1. defect chalcopyrite CdGa2Te4: PET-OMat-S (machine-learned potential) V/N 34 A^3/atom [measured: volume 31.32 Å³/atom (diffraction)]
2. CuC2N3 (Cmcm, orthorhombic): HSE06+D3(BJ) V/N 14 A^3/atom
3. TaRhPtCu (F-43m): r2SCAN+rVV10 V/N 15 A^3/atom
4. BaPdAlSi2 (I-4m2, tetragonal): LDA V/N 19 A^3/atom
5. delafossite YCuO2 (R-3m, rhombohedral): PET-OMat-S+D3(BJ) (machine-learned potential) V/N 15 A^3/atom
6. Sc3Bi2Se (C2/m, monoclinic): PBEsol V/N 24 A^3/atom
7. Ca2Se3 (I41md): PBEsol V/N 24 A^3/atom
8. TeO3 (R-3c, rhombohedral), -1.5% uniaxial strain along [0001]: PBEsol V/N 12 A^3/atom [measured: unstrained TeO3 (R-3c): volume 11.35 Å³/atom (diffraction)]
9. CsCl-type RhGa: HISS V/N 13 A^3/atom [measured: volume 13.55 Å³/atom (diffraction)]
10. AlGaZnO4 (R3m, rhombohedral): PBEsol V/N 10 A^3/atom
11. fluorite-type SrCl2: PBEsol V/N 28 A^3/atom [measured: volume 28.30 Å³/atom (diffraction)]
12. Ti3NbMoGe3 (P4mm, tetragonal): r²SCAN V/N 16 A^3/atom
13. CuAl5 (Pmmm, orthorhombic): PBEsol V/N 15 A^3/atom
14. SnO2 (C2/m, monoclinic): rigid-ion Morse (force field) V/N 14 A^3/atom [measured: SnO2 (P42/mnm): volume 11.92 Å³/atom (diffraction)]
15. MgBe2F6 (P-31m): PET-MAD-S 1.6+D3(BJ) (machine-learned potential) V/N 8 A^3/atom
16. Tl3Cd2Cl7 (I4/mmm): r²SCAN V/N 29 A^3/atom
17. CsSbSTe (R3m, rhombohedral): HSE06 V/N 34 A^3/atom
18. ε-InSe (P-6m2), +0.8% uniaxial strain along [0001]: PET-OMAD-S+D3(BJ) (machine-learned potential) V/N 27 A^3/atom
19. Ni3Pd (Fmmm, orthorhombic): optPBE-vdW V/N 12 A^3/atom
20. CuAlS2 (P63/mmc, hexagonal): r²SCAN V/N 19 A^3/atom [measured: CuAlS2 (I-42d): volume 18.57 Å³/atom (diffraction)]
21. CdZn5S4Te2 (P3m1, trigonal): WC V/N 23 A^3/atom
22. Rh2Sb (Fm-3m, cubic): r2SCAN+D3(BJ)-ATM V/N 18 A^3/atom [measured: Rh2Sb (Pnma): volume 15.89 Å³/atom (diffraction)]
23. Ag4Zn2Si2Se3S5 (P1), +1.5% uniaxial strain along [100]: PET-OMAD-S (machine-learned potential) V/N 22 A^3/atom
24. NiCuAs (P4/nmm, tetragonal): HSE06 V/N 13 A^3/atom
25. Sc6Bi2PS3 (C2/m, monoclinic): HSE06 V/N 21 A^3/atom
26. Ca2Cu4SeO3 (Cm, monoclinic): SevenNet-l3i5+D3(BJ) (machine-learned potential) V/N 14 A^3/atom
27. KRhSe2 (R3m, rhombohedral), -1.5% biaxial strain in the (0001) plane: HSE12 V/N 22 A^3/atom
28. FrK3Br4 (Cmmm): B1WC V/N 39 A^3/atom
29. CuSnS3 (R-3, rhombohedral), -0.75% uniaxial strain along [0001]: rVV10 V/N 22 A^3/atom
30. ordered Mg0.5Zn1.5GeO4 (R-3m, rhombohedral): SevenNet-l3i5 (machine-learned potential) V/N 11 A^3/atom
31. CdS (R3m, rhombohedral): MS-B86bl V/N 26 A^3/atom [measured: CdS (F-43m): volume 24.81 Å³/atom (diffraction)]
32. LaCuAl2Ga (I4mm, tetragonal), -3% biaxial strain in the (001) plane: r²SCAN V/N 19 A^3/atom